Calculated properties

Zr2O3Se [P21], N_O defect by the study of a defect (r2SCAN, against HSE06's band edges) => defect formation energy (DFE) with EF at the center of the band gap, under defect-favoring growth conditions 0.74 eV
V2S3 [P21/m], (1 0 -1) facet by r2SCAN => surface energy σ 0.27 J m-2
SrSiO3 [Pm-3m] by r2SCAN => ρ 5.55 g/cm³, E_hull (compound itself excluded from the hull) 284 meV/atom, cohesive energy (E_coh) 5.96 eV/atom; vs measured: SrSiO3 (monoclinic, C2/c): density 3.65 g/cm³
Sr3MnFeO6 [Cmcm] by r2SCAN+U => K0 124 GPa
NaNd3CuHf(SO4)4(TeO3)4 [P1] by r2SCAN+U => average volume per atom 14.0 Å3/atom
ordered Sn0.1Si0.9 [Imm2] by r2SCAN => shear elastic modulus 62 GPa, Young's modulus 151 GPa
Ba5(AsO4)3F apatite, carriers: electrons by HSE06 with spin-orbit coupling where it matters, at 300 K => m*_DOS,e (HSE06) 0.44 m₀
Mg9PdSi10P20 [I-4] by r2SCAN => average volume per atom 20.7 Å3/atom
BaCe4O6 [Cmcm] by PBEsol (remark: the magnetic order is undecided) => magnetization M 0.00 μB per atom
Cu4Pd12Se3S4 [I-43m], (321) surface by RPBE => RPBE-calculated hydrogen adsorption energy ΔE_H* -0.14 eV
RaAg2GeS4 [Ama2], (2 1 1) facet by r2SCAN+rVV10 => surface energy σ 0.59 J m-2
Zr3Pt2CuIn2Sb [Cm], (0 0 1) facet by r2SCAN (remark: may be polar) => surface energy σ 1.85 J m-2
B2 CoAl [Pm-3m], no spin by r2SCAN => ΔHf -0.53 eV/atom; vs measured: CoAl (Pm-3m): formation enthalpy -26.4 kcal/mol (298 K)
V6Ni16Si7B [Fm-3m], no spin by r2SCAN => ΔHf -0.52 eV/atom
Cd16Ge16AsN31 [P1] by r2SCANh => calculated energy gap 1.52 eV
LiSr2Mg2AlN4 [P21/m] by r2SCAN => average volume per atom 13.6 Å3/atom
LiCaMgAl2SbTe4 [P1] by HSE06 => calculated energy gap 2.81 eV
CsCuS4 [P212121] by HSE06 => average volume per atom 27.9 Å3/atom; vs measured: volume 25.62 Å³/atom (diffraction)
CsAlMo2O8 [P-3m1] by r2SCAN+rVV10 => magnetization M 0.00 μB per atom
NiPd3Ge4 [P21/m] by r2SCAN => ΔHf -0.36 eV/atom
Rb2In4Se7 [P31c] by r2SCAN+rVV10 => K0 26 GPa
Ti6Sn4W3MoO32 [P1] by HSE06 => calculated energy gap 3.56 eV
BaPbS2 [P21/c], (110) surface by r2SCAN => surface energy σ 0.36 J m-2
YAg6F12 [R-3] by r2SCAN => K0 61 GPa
ZnBe2S3 [Cmc21] by r2SCAN => magnetization M 0.00 μB per atom
Ho2O3 [C2/m] by r2SCAN => ΔHf -3.92 eV/atom; vs measured: Ho2O3 (C-type, Ia-3): formation enthalpy -1880.7 kJ/mol (298 K)
KBa2O(AsO4) [I4/mcm] by an estimate of Ce³⁺'s light (r2SCAN+U ΔSCF and a learned potential's force constants, scaled to measurement) (remark: in a strongly distorted host) => estimated Ce³⁺ 5d→4f emission energy 1.69 eV
Ba2WO3F4 [Cc] by r2SCAN+rVV10 => magnetization M 0.00 μB per atom
LaTiSbO6 [P312] by HSE06 => calculated minimum direct band gap 4.83 eV
TmCuO2 [R-3m] by r2SCAN => shear elastic modulus 40 GPa, Young's modulus 111 GPa
Mo3As [Pm-3n], (2 1 0) facet by r2SCAN => surface energy σ 1.67 J m-2
ordered Sc0.2Al0.8N [R3m], neutral V_N defect, N-rich by r2SCAN => defect formation enthalpy ΔHf 4.31 eV